GaMo4Se8 (Imm2): theory against experiment

Volume. Calculations give 20.72 Å³/atom with r2SCAN and 20.95 Å³/atom with PBE. In the lab it is 20.20 Å³/atom (30 K, diffraction) and 20.20 Å³/atom (2 K, diffraction).